Calculated properties

Experiment gives CdCl2 (R-3m) at ambient pressure a volume of 24.94 Å³/atom (diffraction).
Task: estimate the PBE+D3(BJ) result for CdCl2 [R-3m] (at 3 GPa).
Answer: volume 22.8 Å³/atom

Q: What does r²SCAN give for wurtzite GeSi (-2.4% biaxial strain parallel to (0001))?
A: The lattice constant a is 3.809 Å, the lattice constant c is 6.497 Å, the density is 4.097 g/cm³, the mean distance to the nearest neighbour is 2.356 Å, the shortest distance from Ge to its first shell of neighbours is 2.356 Å and the longest distance from Ge to its first shell of neighbours is 2.402 Å.

Task: estimate the SevenNet-l3i5 (machine-learned potential) result for NRuW [R3m].
Answer: volume 11.9 Å³/atom

Task: estimate the PET-MAD-S 1.6 (machine-learned potential) result for lanthanum oxyselenide [P-3m1] (ε_[0001] = +0.75%, uniaxial).
Answer: energy relative to the unstrained cell 0.360 meV/atom and uniaxial stress, positive in tension 0.747 GPa

Q: What does GGA-PBEsol give for AgGaPtRu [F-43m]?
A: The density is 13.41 g/cm³, the mean distance to the nearest neighbour is 2.671 Å, the lattice constant a is 6.168 Å and the mean distance from the Ga site to its 8 nearest neighbours is 2.671 Å.

Q: What does GGA-PBE give for barium hydride nitride [R-3m] (+0.5% biaxial strain parallel to (0001))?
A: The calculated smallest direct gap is 1.329 eV.

Experimentally, Pb (Fm-3m) has a Grüneisen parameter of 2.8.
Q: What does GGA-PBEsol give for Pb [Fm-3m] (remark: doubtful)?
A: The mean Grüneisen parameter at 300 K is 2.348.

Task: estimate the r²SCAN result for α-molybdenum diboride (remark: without LO-TO splitting).
Answer: highest zone-center phonon 867 cm-1

Q: What does GGA-PBE give for zinc blende boron nitride (ε_[110] = +1.5%, uniaxial)?
A: The energy relative to the unstrained cell is 3.359 meV/atom and the uniaxial stress, positive in tension is 12.61 GPa.

Q: What does GW (G0W0 from PBE) give for marcasite iron disulphide [Pnnm] (ε_[001] = +3%, uniaxial)?
A: The calculated band gap is 0.64 eV.

Task: estimate the GFN1-xTB (tight binding) result for zinc blende boron monophosphide [F-43m] (-4.5% biaxial strain parallel to (111)).
Answer: hole mass (harmonic mean over directions) 0.259 m_e, energy relative to the unstrained cell 69.46 meV/atom and mean in-plane stress, positive in tension -22.39 GPa

Q: What does DFT-LDA give for FeZr2 [I4/mcm]?
A: The density of states within about 0.2 eV of the Fermi level is 0.991 states/eV per atom.

In experiments on ZnSe (F-43m), the volume is 22.55 Å³/atom (diffraction).
Task: estimate the GGA-PBEsol result for zinc(II) selenide.
Answer: volume 22.4 Å³/atom

Q: What does GFN1-xTB (tight binding) give for CuAu-ordered GaInP2 [P-4m2] (+2% biaxial strain parallel to (001))?
A: The energy relative to the unstrained cell is 5.438 meV/atom and the mean in-plane stress, positive in tension is 1.779 GPa.

Q: What does DFT-LDA give for B3 aluminium phosphide (ε_[001] = +2.4%, uniaxial)?
A: The hole mass (harmonic mean over directions) is 0.343 m_e, the energy relative to the unstrained cell is 3.139 meV/atom and the uniaxial stress, positive in tension is 2.178 GPa.

Experiment gives unstrained SnO2 (P42/mnm) an electron mass of 0.3 m_e (density-of-states).
Q: What does PBEsol+SOC give for rutile SnO2 [P42/mnm] (-0.5% biaxial strain in the (001) plane)?
A: The electron effective mass is 0.18 m_e.

In experiments on TaB2 (P6/mmm), the volume is 8.90 Å³/atom (diffraction).
Task: estimate the GGA-PBEsol result for AlB2-type tantalum diboride.
Answer: volume 9.1 Å³/atom

Task: estimate the GGA-PBEsol result for β1-AlCu3 [Fm-3m] (under an applied pressure of 5 GPa).
Answer: volume 11.6 Å³/atom

Q: What does GFN1-xTB (tight binding) give for gallium(III) arsenide (+1.5% biaxial strain parallel to (111))?
A: The energy relative to the unstrained cell is 3.728 meV/atom and the mean in-plane stress, positive in tension is 1.641 GPa.

In experiments on AlSb (F-43m) at ambient pressure, the highest zone-centre phonon is 319 cm⁻¹ (infrared reststrahlen reflectivity).
Q: What does GGA-PBEsol give for AlSb [F-43m] (at 2 GPa) (remark: without LO-TO splitting)?
A: The highest zone-center phonon is 324 cm-1.

Task: estimate the optB88-vdW result for Al4CuRh [I422].
Answer: formation energy -0.44 eV/atom

Q: What does PET-OMat-S (machine-learned potential) give for AlHSiSr [P3m1] (-1.5% biaxial strain parallel to (0001))?
A: The volume is 18.8 Å³/atom.

Q: What does GGA-PBEsol give for WMoGe [R3m]?
A: The lowest optical phonon at the zone centre (negative if imaginary) is 90.00 cm⁻¹, the resistivity from phonons at 300 K (in the basal plane) is 52.84 μΩ cm, the resistivity from phonons at 300 K (along c) is 80.69 μΩ cm, the electron-phonon coupling constant λ is 0.841 and the electrons' mean free path at 300 K is 2.747 nm.

Task: estimate the GGA-PBEsol result for CHf2N [P4/mmm].
Answer: volume 11.8 Å³/atom